According to DFT (PBEsol), a 2D sheet of CrSe2 (chromium selenide) (in the VSe2 lattice) has a calculated E_gap of 0.0 eV.

At the DFT (PBEsol) level, Sr2TiSnO6 (strontium titanium tin oxide) (space group P4/mmm) (external pressure of 8 GPa) (remark: doubtful) shows an electron effective mass m* of 0.61 m_0.

According to DFT (PBEsol), MgLi2 (space group Fd-3m) (+1% biaxial strain in the (001) plane) (remark: without LO-TO splitting) has a top zone-centre optical mode of 489 cm⁻¹.

At the PBE+D3(BJ) level, Mo2SSe2Te (space group Cm) ([001] axis strained by +2.4%, remaining dimensions unchanged) shows a hole eff. mass (directional harmonic avg.) of 0.964 m_0, a strain energy of 6.014 meV atom⁻¹ and an applied uniaxial stress (σ > 0 for tension) of 4.050 GPa.

According to DFT (PBE), HfNbTiO6 (hafnium niobium titanium oxide) (space group Imm2) (remark: doubtful) has a total magnetic moment per atom of 0.1 μB/atom.

According to DFT (PBE), CsH2SbO4 (space group P21) (-2.25% biaxial strain in the (001) plane) has a calculated minimum direct band gap of 2.874 eV.

According to DFT (PBE), MnFeSe2 (manganese iron selenide) (space group P-3m1) ([0001] axis strained by -2.4%, remaining dimensions unchanged) has a mean nearest-neighbour (NN) spacing of 2.501 Å, a shortest Mn–neighbor distance in the first coordination shell of 2.584 Å and a maximum distance from Mn to its first-shell neighbors of 2.633 Å.

When CaFeSi2O6 (C2/c) is measured, the volume is 11.23 Å³/atom (100 K, diffraction). At the r2SCAN meta-GGA level, clinopyroxene CaFeSi2O6 shows a cell volume per atom of 11 Å³/atom.

At the DFT (PBE) level, In2AlAs2Sb (space group Imm2) shows a cell volume per atom of 30 Å³/atom.

At the DFT-LDA level, SnSiO4 (space group Cmmm) (+0.5% (001) biaxial strain) shows a calculated minimum direct band gap of 2.328 eV.

At the DFT (PBE) level, BaZrS3 (barium zirconium sulfide) (space group P6_3/mmc) shows a density ρ of 4.164 g/cm³, a mean nearest-neighbour (NN) spacing of 2.742 Å, an a of 6.915 Å, a c lattice constant of 6.253 Å and a mean bond length between the S site and its 2 nearest neighbours of 2.563 Å.

Measurements on Al2O3 (R-3c) find a volume of 8.47 Å³/atom (diffraction). According to r2SCAN+rVV10, Al2O3 (aluminum oxide) (space group R-3) has a cell volume per atom of 9 Å³/atom.

According to DFT (PBEsol), spinel Y2CdS4 (+0.5% (001) biaxial strain) has a hole eff. mass (directional harmonic avg.) of 0.486 m_0, a strain energy of 0.278 meV atom⁻¹ and an average in-plane stress (σ_xx + σ_yy)/2 (tensile > 0) of 0.362 GPa.

Measurements on BaZrO3 (Pm-3m) find an electronic permittivity of 4. At the DFT (PBE) level, cubic BaZrO3 (space group Pm-3m) shows a lowest zone-center optical phonon frequency (negative if imaginary) of 99.01 cm⁻¹ and an orientationally averaged electronic relative permittivity ε_r,∞ of 4.877.

According to PET-OMat-S (machine-learned potential), Al5InWO12 (aluminum indium tungsten oxide) (space group P1) (+0.5% (001) biaxial strain) has a cell volume per atom of 10 Å³/atom.

At the DFT (PBE) level, CaMg4Y (space group P-6m2) shows a density of electronic states g(E) within roughly 0.4 eV on either side of the Fermi level of 0.830 states/eV per atom.

At the DFT (PBEsol) level, a sheet of CdMnCl4 (+2% uniaxial strain in its plane, at right angles to a shortest lattice vector, other dimensions held) shows a CBM depth below vacuum of 4.4 eV.

At the AM05 level, BiRuAl2O6 (bismuth ruthenium aluminum oxide) (space group R3) shows a total magnetic moment per atom of 0.1 μB/atom.

According to DFT (PBE), Ti4CN3 (space group C2/m) (-2% (010) biaxial strain) has a maximum distance from Ti to its first-shell neighbors of 2.142 Å and an ε_⊥ (normal to the (010) plane) of 1.153 %.

When unstrained Ba3AlAs3 (Cmce) is measured, the volume is 32.33 Å³/atom (200 K, diffraction). According to DFT (PBEsol), Ba3AlAs3 (barium aluminum arsenide) (space group Cmce) (+3% (001) biaxial strain) has a cell volume per atom of 33 Å³/atom.

Experimentally, MgTa2O6 (P42/mnm) has a volume of 11.38 Å³/atom (diffraction). According to SevenNet-0 (machine-learned potential), MgTa2O6 (magnesium tantalum oxide) (space group P-42_1m) has a cell volume per atom of 12 Å³/atom.

According to DFT (PBEsol), VTa2NbC4 (space group Pmm2) (-1.5% uniaxial strain along [100]) (remark: doubtful: the average over energy may be far from the value at the Fermi level itself, and can even change the other way) has a density of electronic states g(E) within roughly 0.2 eV on either side of the Fermi level of 0.401 states/eV per atom.

At the DFT (PBE) level, CoPdSi2 (cobalt palladium silicide) (space group P2_1) (+1.6% biaxial strain parallel to (001), zero out-of-plane strain) shows a density of electronic states g(E) within roughly 0.2 eV on either side of the Fermi level of 0.463 states/eV per atom, a strain energy of 7.332 meV atom⁻¹ and an average in-plane stress (σ_xx + σ_yy)/2 (tensile > 0) of 5.545 GPa.

At the DFT (PBE) level, Ga3AlO6 (space group R3) (+1% biaxial strain in the (0001) plane) shows a strain energy of 2.476 meV atom⁻¹ and an average in-plane stress (σ_xx + σ_yy)/2 (tensile > 0) of 4.409 GPa.